Simulation summary

- AlIn3NSb3 (R3m): DFT (LDA) average volume per atom 26.4 Å³/atom
- Zn3S2Te (P3m1): DFT (LDA) compression modulus 71 GPa
- BaPbTi2O6 (P4/mmm): HSE03 computed E_g (direct) 2.967 eV
- In6P5As (Cm), -2% uniaxial strain along [001]: DFT-PBEsol effective mass of electrons 0.04 m₀
- GaAlP2 (P-4m2), -1% biaxial strain in the (001) plane: DFT-PBE (remark: without LO-TO splitting) top zone-centre optical mode 428 cm-1
- cubic HfO2 (Fm-3m): PET-OMat-S (machine-learned potential) compression modulus 247 GPa [measured: HfO2 (PbCl2 type, Pnma): bulk modulus = 340 GPa]
- Cr3AlB4 (Pmmm), +3% uniaxial strain along [010]: SevenNet-l3i5 (machine-learned potential) average volume per atom 8.8 Å³/atom [measured: unstrained Cr3AlB4 (Pmmm): volume = 8.83 Å³/atom (diffraction)]
- nickel diantimonide (NiSb2) (Pnnm), +1.6% biaxial strain in the (010) plane, other dimensions held: DFT-r2SCAN wavenumber of the lowest-lying optical phonon at the Brillouin zone centre (negative if imaginary) 84.69 cm-1
- Ga2AlN3 (P3m1), P3m1 order with 17% unlike pairs: revPBE (remark: doubtful: it includes the strain energy of another functional's geometry) total energy minus that of the P3m1 configuration in which 33% of pairs are unlike -0.945 meV per atom
- Ta2Pt2S5Se3 (Pm): DFT (LDA) D(E) averaged from about 0.4 eV below to about 0.4 eV above E_F 0.247 states/eV per atom
- MgZnO2 (R-3m): DFT-PBE computed bandgap 2.68 eV [measured: Mg0.5Zn0.5O (alloy): band gap = 4.5 eV (film)]
- lanthanum hexaboride (LaB6) (Pm-3m): DFT-r2SCAN average volume per atom 10.2 Å³/atom [measured: volume = 10.26 Å³/atom (diffraction)]
- gamma-P3N5 (Imm2), at 6 GPa: WC computed bandgap 2.61 eV [measured: P3N5 (amorphous): optical gap = 5.1 eV (film, approximate value)]
- SnSi4CGe4 (Cm): GFN1-xTB (tight binding) D(E) averaged from about 0.2 eV below to about 0.2 eV above E_F 0.085 states/eV per atom
- SrTi2ZrO6 (P4/mmm): DFT-r2SCAN D(E) averaged from about 0.2 eV below to about 0.2 eV above E_F 0.494 states/eV per atom
- LiLaHfTiO6 (F-43m), at 2.5 GPa: DFT-r2SCAN (remark: doubtful) harmonic mean of the directional hole effective masses 1.410 m₀
- Cu2HgSiTe4 (Ama2): DFT-r2SCAN harmonic mean of the directional hole effective masses 0.140 m₀, energy relative to the I-42m ordering 30.29 meV per atom
- Cs2Sn4Cl5Br5 (Cm), -2.4% uniaxial strain along [100]: HSE06@PBE computed bandgap 3.72 eV
- B1 barium selenide: rSCAN computed E_g (direct) 2.558 eV [measured: smallest direct gap = 3.66 eV (NaCl type, single crystal, 2 K, direct gap at X point)]
- silver nitrite (AgNO2) (Imm2), -1.2% uniaxial strain along [100]: rVV10 (remark: without LO-TO splitting) top zone-centre optical mode 1234 cm-1
- W3Ni2Al4 (C222), at 7.5 GPa: DFT-PBEsol average volume per atom 13.6 Å³/atom
- InGaPSb (Pm), -2.25% uniaxial strain along [100]: LAK computed bandgap 0.50 eV
- HfZr2GeO8 (Pmm2): CHGNet 0.3.0 (machine-learned potential) average volume per atom 11.3 Å³/atom
- AgZr2 (I4/mmm): PET-OMat-S (machine-learned potential) average volume per atom 21.5 Å³/atom [measured: volume = 21.08 Å³/atom (diffraction)]